Compound	Space group	expt.	Theory	Remark	Result
CeNiAs	P63/mmc, #194	-	SevenNet-0 (machine-learned potential)	-	Voigt–Reuss–Hill shear modulus 26.82 GPa; aggregate Young's modulus Y (VRH) 74.07 GPa; C11 158.4 GPa; C12 121.7 GPa; C13 73.27 GPa; C33 116.9 GPa
SnHfSi2O8	P-1	-	SevenNet-l3i5 (machine-learned potential)	-	Voigt–Reuss–Hill shear modulus 119.1 GPa; aggregate Young's modulus Y (VRH) 299.9 GPa; frequency of the highest optical mode at Γ in the computed cell 824.3 cm^-1; mixing energy relative to SnSi3O8 and SnHf3O8 in the C2/m structure 44.78 meV/atom; Poisson's ratio ν_H in the Hill approximation 0.259; longitudinal wave speed c_L in a polycrystal 7.473 km s⁻¹
ordered Cd0.625Zn0.375S0.5Se0.5	Cm, #8	-	MACE-MPA-0 (machine-learned potential)	-	Voigt–Reuss–Hill shear modulus 16.92 GPa; aggregate Young's modulus Y (VRH) 45.46 GPa; Poisson's ratio ν_H in the Hill approximation 0.343
ZnIn2Te3Se	Cm, #8	-	PET-OMat-S (machine-learned potential)	-	Voigt–Reuss–Hill shear modulus 14.61 GPa; aggregate Young's modulus Y (VRH) 36.71 GPa; frequency of the highest optical mode at Γ in the computed cell 182.2 cm^-1; mixing energy relative to ZnIn2Se4 and ZnIn2Te4 in the I-42m structure 5.733 meV/atom; Poisson's ratio ν_H in the Hill approximation 0.256; longitudinal wave speed c_L in a polycrystal 2.894 km s⁻¹
Zr2BC	R-3m, #166	-	PET-OMat-S (machine-learned potential)	-	Voigt–Reuss–Hill shear modulus 98.45 GPa; aggregate Young's modulus Y (VRH) 249.9 GPa; C11 307.8 GPa; C12 123.5 GPa; C13 124.0 GPa; C33 269.6 GPa
CoNi2SiGe5	Imm2, #44	-	MACE-MPA-0 (machine-learned potential)	-	Voigt–Reuss–Hill shear modulus 40.64 GPa; aggregate Young's modulus Y (VRH) 110.0 GPa; frequency of the highest optical mode at Γ in the computed cell 280.5 cm^-1; mixing energy relative to CoNi2Si6 and CoNi2Ge6 in the Immm structure 15.98 meV/atom; Poisson's ratio ν_H in the Hill approximation 0.354; longitudinal wave speed c_L in a polycrystal 5.131 km s⁻¹
Al3GaP4	Pm	-	GGA-PBEsol	-	Voigt–Reuss–Hill shear modulus 45.75 GPa; aggregate Young's modulus Y (VRH) 116.7 GPa; Poisson's ratio ν_H in the Hill approximation 0.275; empirical Vickers hardness estimate 6.909 GPa; longitudinal wave speed c_L in a polycrystal 7.261 km s⁻¹; polycrystalline transverse sound velocity 4.045 km s⁻¹
SnSi7Ge7C	R3m, #160	-	MACE-MPA-0 (machine-learned potential)	-	Voigt–Reuss–Hill shear modulus 31.87 GPa; aggregate Young's modulus Y (VRH) 82.15 GPa; frequency of the highest optical mode at Γ in the computed cell 436.6 cm^-1; mixing energy relative to SnSi7Ge8 and SnSi7C8 in the I-4m2 structure 108.6 meV/atom; Poisson's ratio ν_H in the Hill approximation 0.289; empirical Vickers hardness estimate 4.812 GPa
HfNi4AsP	Cmmm	-	PET-OMat-S (machine-learned potential)	-	Voigt–Reuss–Hill shear modulus 70.29 GPa; aggregate Young's modulus Y (VRH) 187.0 GPa; frequency of the highest optical mode at Γ in the computed cell 392.9 cm^-1; mixing energy relative to HfNi4As2 and HfNi4P2 in the P42/mnm structure 5.555 meV/atom; Poisson's ratio ν_H in the Hill approximation 0.330; longitudinal wave speed c_L in a polycrystal 5.352 km s⁻¹
ordered Ta0.5Nb0.5P	Pc, #7	-	r²SCAN	doubtful	Voigt–Reuss–Hill shear modulus 123.4 GPa; aggregate Young's modulus Y (VRH) 308.3 GPa; Poisson's ratio ν_H in the Hill approximation 0.249; longitudinal wave speed c_L in a polycrystal 6.482 km s⁻¹; polycrystalline transverse sound velocity 3.745 km s⁻¹; Debye characteristic temperature from elastic data 492.8 K
PdNiSi2	P4mm, #99	-	PET-OMat-S (machine-learned potential)	-	Voigt–Reuss–Hill shear modulus 53.04 GPa; aggregate Young's modulus Y (VRH) 143.3 GPa; C11 176.1 GPa; C12 156.4 GPa; C13 122.9 GPa; C33 301.0 GPa
FeCo3	P2/m, #10	-	SevenNet-0 (machine-learned potential)	-	Voigt–Reuss–Hill shear modulus 80.91 GPa; aggregate Young's modulus Y (VRH) 190.5 GPa; Poisson's ratio ν_H in the Hill approximation 0.177; longitudinal wave speed c_L in a polycrystal 4.752 km s⁻¹; polycrystalline transverse sound velocity 2.977 km s⁻¹; Debye characteristic temperature from elastic data 444.6 K
ordered BaSn0.5Ge2.5	Amm2, #38	-	PET-OMAD-S (machine-learned potential)	-	Voigt–Reuss–Hill shear modulus 20.16 GPa; aggregate Young's modulus Y (VRH) 51.06 GPa; frequency of the highest optical mode at Γ in the computed cell 195.3 cm^-1; mixing energy relative to BaSn3 and BaGe3 in the P63/mmc structure 21.12 meV/atom; Poisson's ratio ν_H in the Hill approximation 0.266; longitudinal wave speed c_L in a polycrystal 3.221 km s⁻¹
TiTaCo8Cu2	R3m, #160	-	MACE-MPA-0 (machine-learned potential)	-	Voigt–Reuss–Hill shear modulus 79.59 GPa; aggregate Young's modulus Y (VRH) 211.8 GPa; C11 320.8 GPa; C12 154.9 GPa; C13 147.8 GPa; C33 329.1 GPa
NbMoGe4	Pmc21, #26	-	PET-MAD-S 1.6 (machine-learned potential)	-	Voigt–Reuss–Hill shear modulus 105.7 GPa; aggregate Young's modulus Y (VRH) 256.7 GPa; Poisson's ratio ν_H in the Hill approximation 0.214
SnGeSi14	Cm	-	GFN1-xTB (tight binding)	-	Voigt–Reuss–Hill shear modulus 42.51 GPa; aggregate Young's modulus Y (VRH) 108.7 GPa; frequency of the highest optical mode at Γ in the computed cell 468.5 cm^-1; mixing energy relative to GeSi7 and SnSi7 in the C2/m structure -0.643 meV/atom; Poisson's ratio ν_H in the Hill approximation 0.279; empirical Vickers hardness estimate 6.419 GPa
Ti2NbN3	Immm	-	PET-OMat-S (machine-learned potential)	-	Voigt–Reuss–Hill shear modulus 139.3 GPa; aggregate Young's modulus Y (VRH) 358.5 GPa
Ti3SnO8	C222, #21	-	rigid-ion Morse (force field)	-	Voigt–Reuss–Hill shear modulus 73.32 GPa; aggregate Young's modulus Y (VRH) 194.0 GPa; mixing energy relative to SnO2 and TiO2 in the I41/amd structure 5.001 meV/atom; Poisson's ratio ν_H in the Hill approximation 0.323; longitudinal wave speed c_L in a polycrystal 7.850 km s⁻¹; polycrystalline transverse sound velocity 4.013 km s⁻¹
CoNiB2	Pmn21	-	PET-OMat-S (machine-learned potential)	-	Voigt–Reuss–Hill shear modulus 121.8 GPa; aggregate Young's modulus Y (VRH) 318.7 GPa
VPd3Ni2Si2Ge	Pm, #6	-	SevenNet-l3i5 (machine-learned potential)	-	Voigt–Reuss–Hill shear modulus 43.47 GPa; aggregate Young's modulus Y (VRH) 120.7 GPa; frequency of the highest optical mode at Γ in the computed cell 381.6 cm^-1; Poisson's ratio ν_H in the Hill approximation 0.388; longitudinal wave speed c_L in a polycrystal 5.330 km s⁻¹; polycrystalline transverse sound velocity 2.281 km s⁻¹
hafnon (HfSiO4)	-	Young's modulus 297 GPa (powder, nanoindentation)	MACE-MPA-0 (machine-learned potential)	-	Voigt–Reuss–Hill shear modulus 105.3 GPa; aggregate Young's modulus Y (VRH) 272.2 GPa; C11 391.1 GPa; C12 77.80 GPa; C13 141.9 GPa; C33 493.4 GPa
ZrSnGeSiO8	Pm	-	SevenNet-0 (machine-learned potential)	-	Voigt–Reuss–Hill shear modulus 99.08 GPa; aggregate Young's modulus Y (VRH) 257.2 GPa; frequency of the highest optical mode at Γ in the computed cell 836.6 cm^-1; Poisson's ratio ν_H in the Hill approximation 0.298; longitudinal wave speed c_L in a polycrystal 7.842 km s⁻¹; polycrystalline transverse sound velocity 4.208 km s⁻¹
ScIn3O6	R3, #146	-	SevenNet-l3i5 (machine-learned potential)	-	Voigt–Reuss–Hill shear modulus 61.15 GPa; aggregate Young's modulus Y (VRH) 162.2 GPa; C11 259.4 GPa; C12 136.3 GPa; C13 105.7 GPa; C33 205.7 GPa
ordered Sn0.5Ge0.3Si0.2	R3m, #160	-	GFN1-xTB (tight binding)	-	Voigt–Reuss–Hill shear modulus 19.39 GPa; aggregate Young's modulus Y (VRH) 51.83 GPa; C11 77.69 GPa; C12 36.32 GPa; C13 36.49 GPa; C33 106.6 GPa
ordered FeTe1.75S0.25	R3, #146	-	PET-OMat-S (machine-learned potential)	-	Voigt–Reuss–Hill shear modulus 68.75 GPa; aggregate Young's modulus Y (VRH) 168.7 GPa; frequency of the highest optical mode at Γ in the computed cell 275.6 cm^-1; mixing energy relative to FeTe2 and FeS2 in the Pa-3 structure 59.33 meV/atom; Poisson's ratio ν_H in the Hill approximation 0.227; longitudinal wave speed c_L in a polycrystal 4.923 km s⁻¹
NbWSi4	Cmmm, #65	-	PET-OMat-S (machine-learned potential)	-	Voigt–Reuss–Hill shear modulus 137.7 GPa; aggregate Young's modulus Y (VRH) 332.6 GPa; Poisson's ratio ν_H in the Hill approximation 0.208; longitudinal wave speed c_L in a polycrystal 7.019 km s⁻¹; polycrystalline transverse sound velocity 4.264 km s⁻¹; Debye characteristic temperature from elastic data 579.0 K
K3TlCl4	Pm-3m	-	SevenNet-l3i5 (machine-learned potential)	-	Voigt–Reuss–Hill shear modulus 8.56 GPa; aggregate Young's modulus Y (VRH) 21.91 GPa; frequency of the highest optical mode at Γ in the computed cell 120.4 cm^-1; mixing energy relative to KCl and TlCl in the Fm-3m structure -6.92 meV/atom; Poisson's ratio ν_H in the Hill approximation 0.280; longitudinal wave speed c_L in a polycrystal 3.118 km s⁻¹
CaSn3S4	Pm-3m, #221	-	r²SCAN	-	Voigt–Reuss–Hill shear modulus 32.65 GPa; aggregate Young's modulus Y (VRH) 82.76 GPa; C11 140.7 GPa; C12 18.58 GPa; C44 20.89 GPa; frequency of the highest optical mode at Γ in the computed cell 215.2 cm^-1
Sc2TiRu3	P-3m1, #164	-	PET-OMat-S (machine-learned potential)	-	Voigt–Reuss–Hill shear modulus 62.77 GPa; aggregate Young's modulus Y (VRH) 166.5 GPa; frequency of the highest optical mode at Γ in the computed cell 267.3 cm^-1; mixing energy relative to ScRu and TiRu in the Pm-3m structure -7.011 meV/atom; Poisson's ratio ν_H in the Hill approximation 0.326; longitudinal wave speed c_L in a polycrystal 5.619 km s⁻¹
ScAl3O6	R3, #146	-	MACE-MPA-0 (machine-learned potential)	-	Voigt–Reuss–Hill shear modulus 112.4 GPa; aggregate Young's modulus Y (VRH) 284.9 GPa; frequency of the highest optical mode at Γ in the computed cell 704.0 cm^-1; mixing energy relative to Sc2O3 and Al2O3 in the R-3c structure 43.50 meV/atom; Poisson's ratio ν_H in the Hill approximation 0.268; longitudinal wave speed c_L in a polycrystal 9.528 km s⁻¹
Be3La2As4	P-6m2, #187	-	MACE-MPA-0 (machine-learned potential)	-	Voigt–Reuss–Hill shear modulus 29.64 GPa; aggregate Young's modulus Y (VRH) 76.02 GPa; C11 103.6 GPa; C12 41.77 GPa; C13 28.44 GPa; C33 119.5 GPa
Al6As2PSb3	Cm, #8	-	PET-OMat-S (machine-learned potential)	-	Voigt–Reuss–Hill shear modulus 32.31 GPa; aggregate Young's modulus Y (VRH) 81.58 GPa; frequency of the highest optical mode at Γ in the computed cell 387.5 cm^-1; mixing energy relative to Al2AsSb and Al2PSb in the R3m structure -0.860 meV/atom